rhombohedral ordered Ga0.8Al0.2P0.2As0.8 (space group R3m, no. 160); DFT (PBEsol); direction-averaged hole mass mh (harmonic mean): 0.125 m₀
monoclinic Cr2Mn3B2 (space group C2/c, no. 15); DFT (PBE); magnetic moment: 0.00 μB/atom
monoclinic ordered Sn0.4Ge0.6Te (space group Cm, no. 8), +0.8% biaxial strain in the (001) plane; DFT (PBE); distance from Ge to its farthest first-shell neighbor: 3.374 Å; out-of-plane strain ε⊥ for the (001) orientation: -0.724 %
Li4HgGeO4 (space group C2/m), at 12 GPa; DFT (PBEsol); mean atomic volume: 9.4 Å^3/atom
rhombohedral BaPbF2Cl2 (space group R-3m, no. 166); DFT (PBEsol) (remark: doubtful); electron effective mass m*: 0.99 m₀
Sn2Si4As3P3, sheet; DFT (PBE); average nearest-neighbour interatomic distance: 2.378 Å; thickness between the outermost atoms: 5.028 Å; lattice parameter along the a axis: 3.739 Å; b-axis lattice constant: 22.18 Å; average Sn-site bond length (4 nearest neighbors): 2.570 Å
TiNiSi-type LaPtSn (space group Pnma, no. 62); DFT (PBEsol); mean atomic volume: 23.4 Å^3/atom [expt.: volume 23.63 Å³/atom (diffraction)]
orthorhombic Li2FeO3 (space group Cmc21, no. 36); DFT-LDA (remark: doubtful: it includes the strain energy of another functional's geometry); E_form: -1.85 eV atom⁻¹
MoTa2VO8 (space group Cm), +1% biaxial strain in the (001) plane; r2SCAN meta-GGA; magnetic moment: 0.26 μB/atom
monoclinic W2MoGeSi5 (space group Cm, no. 8); WC; D(E) averaged from about 0.2 eV below to about 0.2 eV above EF: 0.113 states/eV per atom
orthorhombic HfSnO4 (space group Pnc2, no. 30); PBE0@PBE; theoretical direct band gap: 5.525 eV
In2TeSe (space group R3m); PBE+D3(BJ); single-crystal elastic constant C44: 9.97 GPa; Voigt-Reuss-Hill Poisson ratio ν_VRH: 0.276
tetragonal TaVC2 (space group P4/mmm, no. 123); DFT (PBE); D(E) averaged from about 0.2 eV below to about 0.2 eV above EF: 0.508 states/eV per atom; ⟨vF⟩: 5.179 10⁵ m/s; G_VRH: 211.6 GPa; E_Hill: 516.5 GPa; single-crystal elastic constant C11: 588.2 GPa; single-crystal elastic constant C12: 204.2 GPa
monoclinic ZrPtAs2Cl2 (space group P2/m, no. 10), at 1.5 GPa; r2SCAN+D3(BJ); distance from Cl to its farthest first-shell neighbor: 2.551 Å; ΔV/V: -2.736 %
monoclinic Sn6SSe3Te2 (space group C2/m, no. 12); r2SCAN+rVV10; theoretical electronic band gap: 0.00 eV
monoclinic CuInW2O8 (space group C2/c, no. 15), +1% biaxial strain in the (001) plane; DFT (PBEsol); energy difference ΔE with respect to the unstrained lattice: 1.087 meV atom⁻¹; mean in-plane stress (negative in compression): 1.794 GPa
tetragonal Sr2ZrPbO6 (space group P4/mmm, no. 123); DFT (PBEsol); lowest zone-center optical phonon frequency (negative if imaginary): -87.69 cm^-1
tetragonal ordered Sn0.125Si0.375Ge0.5 (space group P-4m2, no. 115), +1.6% uniaxial strain along [001]; GFN1-xTB (tight binding) (remark: without LO-TO splitting); highest phonon wavenumber at q = 0 (without LO–TO splitting): 339 cm^-1
InTe, sheet, +2% biaxial strain in its plane; PET-OMAD-S (machine-learned potential); lowest zone-center optical phonon frequency (negative if imaginary): 29.25 cm^-1
orthorhombic AlB3N4 (space group Imm2, no. 44), at 6 GPa; r2SCAN+D3(BJ)-ATM; theoretical electronic band gap: 2.39 eV
rhombohedral Al5BN6 (space group R3, no. 146), -0.5% biaxial strain in the (0001) plane; DFT (PBEsol); mean atomic volume: 9.5 Å^3/atom
tetragonal Mn3PtO (space group P-4m2, no. 115); TPSS (remark: doubtful); D(E) averaged from about 0.4 eV below to about 0.4 eV above EF: 0.715 states/eV per atom; largest local magnetic moment (spin contribution): 3.742 μ_B
rhombohedral ordered SrClBr0.5I0.5 (space group R3m, no. 160), +3.6% biaxial strain in the (0001) plane, other dimensions held; DFT (PBE); electron effective mass m*: 0.37 m₀
rhombohedral Zr2Nb3C2N3 (space group R3m, no. 160), -2% biaxial strain in the (11-20) plane; r2SCAN meta-GGA; theoretical electronic band gap: 0.00 eV
Hg2Mg4Se5Te (space group P3m1); HSE06 hybrid DFT; theoretical electronic band gap: 0.58 eV
inverse Heusler Mn2CoSi; DFT (PBEsol); mean atomic volume: 10.8 Å^3/atom
orthorhombic NaHZnSiO4 (space group P212121, no. 19), +2.25% biaxial strain in the (100) plane; DFT (PBEsol); electron effective mass m*: 0.44 m₀
tetragonal ErCoAgB2 (space group I-4m2, no. 119); DFT (PBEsol); ρ: 9.736 g/cm3; average nearest-neighbour interatomic distance: 2.169 Å; lattice parameter along the a axis: 3.656 Å; unit cell dimension c: 9.076 Å; average Ag-site bond length (4 nearest neighbors): 2.295 Å
cubic ordered Cr3Ga0.5Al0.5 (space group Pm-3, no. 200); MACE-MPA-0 (machine-learned potential); longitudinal sound velocity vl (polycrystalline): 6.944 km s⁻¹; vt (polycrystal): 4.053 km s⁻¹; Debye temperature from elastic constants: 580.3 K
tetragonal SrNiSnH (space group P4/nmm, no. 129), +2.4% biaxial strain in the (100) plane; PET-OMat-S (machine-learned potential); mean atomic volume: 20.5 Å^3/atom
Fe (space group I4/mmm), -1.2% uniaxial strain along [001]; MACE-MPA-0 (machine-learned potential) (remark: doubtful); energy difference ΔE with respect to the unstrained lattice: 0.397 meV atom⁻¹; tension-positive uniaxial stress: -1.027 GPa
monoclinic Ti2MoIrSi4 (space group Pm, no. 6), -4.5% biaxial strain in the (001) plane, other dimensions held; PET-MAD-S 1.6 (machine-learned potential); energy difference ΔE with respect to the unstrained lattice: 80.72 meV atom⁻¹; mean in-plane stress (negative in compression): -22.38 GPa